Computed values

| crystal | space group | system | theory | remark | result | expt. |
|---|---|---|---|---|---|---|
| hexagonal Pd6MnHf | P6_3/mmc, No. 194 | - | r2SCAN meta-GGA | - | density of states within about 0.4 eV of the Fermi energy 0.664 states/eV per atom; spin polarisation near the Fermi level 2.43 %; largest atomic spin magnetic moment 4.279 μB | - |
| HfSnS4 | C2/c | sheet, 2 layers | HLE17 | doubtful | hole eff. mass (directional harmonic avg.) 0.807 m_e | - |
| rhombohedral Bi2Se2Te | R3m, No. 160 | - | HISS | - | theoretical bandgap energy 0.97 eV | Bi2Se2Te (alloy, R-3m): band gap = 0.25 eV (ARPES at 10-80 K) |
| Al5InP2As3Sb | Pmm2 | - | r2SCAN meta-GGA | - | V/N 23.9 Å3/atom | - |
| cubic AlCoMn2 | F-43m, No. 216 | Mg on the Mn site (Mg_Mn) (next to 4 Co and 4 Mn), substitution level 1/16 | PET-OMat-S+D3(BJ) (machine-learned potential) | - | substitution energy E_sub 1.22 eV | - |
| triclinic SnHfSe4 | P-1, No. 2 | - | vdW-DF-C09 | - | density of states within about 0.4 eV of the Fermi energy 0.346 states/eV per atom | - |
| AgGaP2S6 | C2 | - | HSE06+D3 | - | theoretical bandgap energy 2.16 eV | - |
| cubic ZnAu | P2_13, No. 198 | neutral H at an interstitial site (H_i), supercell size: 32 atoms, chemical potential limit: Zn-rich | vdW-DF3-opt1 | doubtful: it includes the strain energy of another functional's geometry | formation enthalpy 0.82 eV | - |
| A15 SnNb3 | Pm-3n, No. 223 | Pt on the Nb site (Pt_Nb), substitution level 1/24 | r2SCAN+SOC | doubtful: it includes the strain energy of another functional's geometry | substitution energy E_sub -1.11 eV | - |
| V3Ru | Fm-3m | (110) surface, 8.4 Å film | r2SCAN meta-GGA | - | mean nearest-neighbour (NN) spacing 2.509 Å; slab thickness d between the centres of the outermost atoms 6.315 Å; smallest interatomic separation 2.485 Å | - |
| (100)-oriented tetragonal ordered Mg0.75Zn0.25O surface | P4/nmm, No. 129 | 7.5 Å thick | r2SCAN meta-GGA | - | conduction band minimum below the vacuum level 2.93 eV | - |
| tetragonal Sc2N | I4_1/amd, No. 141 | - | r2SCAN meta-GGA | - | density of states within about 0.2 eV of the Fermi energy 0.936 states/eV per atom | - |
| triclinic AgBaF5 | P-1, No. 2 | O on the F site (O_F) (site 2 of 5), substitution level 1/20 | r2SCAN meta-GGA | - | unit-cell parameter a 4.362 Å; length of lattice vector b 6.810 Å; unit-cell edge length c 7.712 Å; average distance from the dopant atom to the nearest neighboring atom 1.886 Å; lattice volume change on a per-atom basis 0.228 % | - |
| orthorhombic Cd2KF5 | Immm, No. 71 | neutral H at an interstitial site (H_i), 32-atom supercell, referenced to the pure elements | r2SCAN+rVV10 | - | formation enthalpy 1.56 eV | - |
| triclinic PtPd3K4Rb2Cs2Te8 | P1, No. 1 | - | MACE-MPA-0 (machine-learned potential) | - | polycrystalline shear modulus in the Voigt-Reuss-Hill approximation 7.40 GPa; VRH Young's modulus 19.91 GPa; highest Γ-point phonon frequency of the simulation cell 177.3 cm-1; mixing energy relative to CsRbK2Pt2Te4 and CsRbK2Pd2Te4 in the C2 structure -0.913 meV atom⁻¹; isotropic Poisson ratio (VRH) 0.345; polycrystalline longitudinal sound velocity 2.535 km s⁻¹ | - |
| (110)-oriented MnP-type IrSi surface | - | 7.0 Å thick | r2SCAN meta-GGA | - | electron work function 4.91 eV | IrSi (Pnma): work function = 5.08 eV (photoemission in UHV) |